{"formula": "Sc3TeS", "sg": "P21/m", "xc": "r2SCAN", "volume [Å³/atom]": 21.2}
{"formula": "ZrTi3", "sg": "Cmcm", "xc": "r2SCAN", "volume [Å³/atom]": 18.9}
{"formula": "Pb2CeF8", "sg": "C2/m", "xc": "r²SCAN+rVV10", "volume [Å³/atom]": 14.2}
{"formula": "α-Cs2CdI4", "sg": "P21/m", "xc": "r²SCAN+rVV10", "volume [Å³/atom]": 47.4, "measured": "volume 48.51 Å³/atom (diffraction)"}
{"formula": "Hf3V2Ga3", "sg": "P63/mcm", "xc": "r2SCAN", "volume [Å³/atom]": 17.3}
{"formula": "Nb9Ni4Ge", "sg": "I4/mcm", "xc": "r2SCAN", "volume [Å³/atom]": 15.5}
{"formula": "La2YMg3", "sg": "P4/mmm", "xc": "r2SCAN", "volume [Å³/atom]": 30.1}
{"formula": "Ti5O8", "sg": "P1", "xc": "r²SCAN+U", "volume [Å³/atom]": 10.9}
{"formula": "WMn2Pt9", "sg": "P4/mmm", "xc": "r2SCAN", "volume [Å³/atom]": 15.1}
{"formula": "ScZr2Co2", "sg": "P4/mbm", "xc": "r2SCAN", "volume [Å³/atom]": 17.8}
{"formula": "IrZnB", "sg": "P21/m", "xc": "r2SCAN", "volume [Å³/atom]": 11.9}
{"formula": "K3Ta(O2)4", "sg": "I-42m", "xc": "r2SCAN", "volume [Å³/atom]": 15.0}
{"formula": "C15H15F2N3O4S", "sg": "P-1", "xc": "r²SCAN+rVV10", "volume [Å³/atom]": 9.7}
{"formula": "BaCaAu2Ga2", "sg": "P-3m1", "xc": "r2SCAN", "volume [Å³/atom]": 24.8}
{"formula": "LaZnAl3", "sg": "I-4m2", "xc": "r2SCAN", "volume [Å³/atom]": 20.7}
{"formula": "Pu2SeCl2", "sg": "R-3m", "xc": "r²SCAN+rVV10", "volume [Å³/atom]": 26.3}